First-principles data

* rhombohedral HgCdSeTe (space group No. 160): DFT-r2SCAN lattice constant a 4.510 Å, lattice constant c 22.01 Å
* tetragonal KCsS (space group No. 129): DFT-r2SCAN lattice constant a 5.123 Å, lattice constant c 8.241 Å
* L12 Ir3V, In_{V}, 1 in 8: DFT-r2SCAN lattice constant a 3.827 Å, mean distance from the doped site to its 12 nearest neighbours 2.782 Å, change in volume per atom 1.391 %
* CrB-type ScSi (space group Cmcm), Ta substituting for Sc, 1 in 14: DFT-r2SCAN lattice constant a 3.940 Å, lattice constant b 9.842 Å, lattice constant c 3.665 Å, mean distance from the doped site to its 7 nearest neighbours 2.741 Å, change in volume per atom -1.750 %
* HfZrTiTe6 (space group P3m1), Ta substituting for Hf, 1 in 4: r2SCAN+D3(BJ) lattice constant a 3.886 Å, lattice constant c 19.98 Å, mean distance from the doped site to its 6 nearest neighbours 2.818 Å, change in volume per atom -1.215 %
* Ti2Ni (space group I4/mcm): DFT-r2SCAN lattice constant a 5.998 Å, lattice constant c 4.902 Å
* LaAlTa2O8 (space group Cm), F substituting for O (site 4 of 8), 6.25% F: DFT-r2SCAN lattice constant a 15.04 Å, lattice constant b 3.885 Å, lattice constant c 5.649 Å, mean distance from the doped site to its nearest neighbour 1.964 Å, change in volume per atom 0.297 %
* hexagonal Rh6ZrGe4 (space group No. 187): DFT-r2SCAN lattice constant a 7.151 Å, lattice constant c 3.738 Å
* tetragonal trimanganese dinitride (Mn3N2) (space group No. 123), Ge_{Mn} (5-fold site), 1 in 24: DFT-r2SCAN lattice constant a 2.972 Å, lattice constant c 12.06 Å, mean distance from the doped site to its 5 nearest neighbours 2.051 Å, change in volume per atom 1.082 %
* A15 PtV3, Hf_{V}, 16.7% Hf: DFT-r2SCAN lattice constant a 4.895 Å, mean distance from the doped site to its 14 nearest neighbours 2.857 Å, change in volume per atom 7.134 %
* D019 Ir3Mo, Zn_{Ir}, 1 in 18: DFT-r2SCAN lattice constant a 5.499 Å, lattice constant c 4.392 Å, mean distance from the doped site to its 12 nearest neighbours 2.735 Å, change in volume per atom -0.067 %
* tetragonal CuAg2Mg (space group No. 119): DFT-r2SCAN lattice constant a 3.959 Å, lattice constant c 8.148 Å
* CrWN2 (space group Cm), Nb substituting for W, 1 in 8: DFT-PBEsol lattice constant a 4.919 Å, lattice constant b 2.886 Å, lattice constant c 5.496 Å, mean distance from the doped site to its 6 nearest neighbours 2.161 Å, change in volume per atom 0.307 %
* monoclinic BaTeI (space group No. 12): DFT-r2SCAN lattice constant a 8.323 Å, lattice constant b 16.30 Å, lattice constant c 4.910 Å
* triclinic V4SrO10 (space group No. 2), Pd_{V} (site 2 of 4), 1 in 8: DFT-r2SCAN lattice constant a 6.140 Å, lattice constant b 7.372 Å, lattice constant c 9.042 Å, mean distance from the doped site to its 5 nearest neighbours 1.966 Å, change in volume per atom 1.591 %
* MgCd2HgTe4 (space group I-4): DFT-PBEsol lattice constant a 6.488 Å, lattice constant c 12.96 Å, density 5.845 g/cm³, mean distance to the nearest neighbour 2.798 Å, mean distance from Cd to its 4 nearest neighbours 2.812 Å
* SiGe (space group Pmmn), Ga substituting for Si, 1 in 16: DFT-r2SCAN lattice constant a 3.897 Å, lattice constant b 6.488 Å, lattice constant c 6.787 Å, mean distance from the doped site to its 4 nearest neighbours 2.407 Å, change in volume per atom 0.388 %
* Sn2TaS4Se2, Cl_{S} (next to 3 Sn) in a sheet, 1 in 12: DFT-r2SCAN lattice constant a 3.630 Å, lattice constant b 19.88 Å, height between the outermost atoms 3.200 Å, mean distance from the doped site to its 3 nearest neighbours 2.792 Å, change in area per atom 1.333 %
* zinc-blende CdS (space group F-43m), Pt substituting for Cd, 1 in 16: DFT-r2SCAN lattice constant a 5.863 Å, mean distance from the doped site to its 4 nearest neighbours 2.398 Å, change in volume per atom -1.225 %
* Hf4CuZn (space group P4/mcc): DFT-r2SCAN lattice constant a 6.799 Å, lattice constant c 4.880 Å
* orthorhombic Bi2Ba2O7 (space group No. 74): DFT-r2SCAN lattice constant a 8.012 Å, lattice constant b 11.04 Å, lattice constant c 8.174 Å
* orthorhombic Pd4Ca2Ge3Si (space group No. 21): DFT-r2SCAN lattice constant a 5.942 Å, lattice constant b 6.005 Å, lattice constant c 10.31 Å
* tetragonal Al4Mn5Ta (space group No. 123), Cu_{Mn} (site 2 of 3), 1 in 20: DFT-r2SCAN lattice constant a 3.058 Å, mean distance from the doped site to its 14 nearest neighbours 2.806 Å
* rhombohedral ScRbS2 (space group No. 160): DFT-HSE06 lattice constant a 3.838 Å, lattice constant c 22.95 Å, density 3.311 g/cm³, mean distance to the nearest neighbour 2.778 Å, mean distance from Rb to its 13 nearest neighbours 3.587 Å
* monoclinic Sn2Pd3Au2 (space group No. 12): DFT-r2SCAN lattice constant a 9.114 Å, lattice constant b 4.088 Å, lattice constant c 6.655 Å, density 12.89 g/cm³, mean distance to the nearest neighbour 2.772 Å, β of the conventional cell 99.02 °
* hexagonal Bi3Sc5S (space group No. 193), W_{Bi}, 8.33% W: DFT-r2SCAN lattice constant a 8.589 Å, lattice constant c 6.315 Å, mean distance from the doped site to its 13 nearest neighbours 3.159 Å, change in volume per atom -0.145 %
* hexagonal Ta4SrO11 (space group No. 182), Pb_{Ta} (site 2 of 2), 1 in 8: DFT-r2SCAN lattice constant a 6.348 Å, lattice constant c 12.40 Å, mean distance from the doped site to its 6 nearest neighbours 2.131 Å, change in volume per atom 2.345 %
* trigonal GaIn5As6 (space group No. 156), N_{As} (site 6 of 6), 1 in 18: DFT-r2SCAN lattice constant a 4.211 Å, lattice constant c 20.83 Å, mean distance from the doped site to its 4 nearest neighbours 2.232 Å, change in volume per atom -3.295 %
* tetragonal Al5NiHf (space group No. 123): DFT-r2SCAN lattice constant a 4.098 Å, lattice constant c 6.634 Å
* VSe (space group Cmcm): DFT-r2SCAN lattice constant a 3.843 Å, lattice constant b 6.372 Å, lattice constant c 6.035 Å
* cubic C4A3 (Ca4Al6O13) (space group No. 217), Sn_{Al}, 1 in 12: DFT-HSE06 lattice constant a 8.841 Å, mean distance from the doped site to its 4 nearest neighbours 2.057 Å, change in volume per atom 1.470 %
* orthorhombic Rh2SrB2 (space group No. 70): DFT-r2SCAN lattice constant a 6.045 Å, lattice constant b 9.389 Å, lattice constant c 10.63 Å [expt.: a = 5.989, b = 9.399, c = 10.672 Å (diffraction, on the paper's own axes)]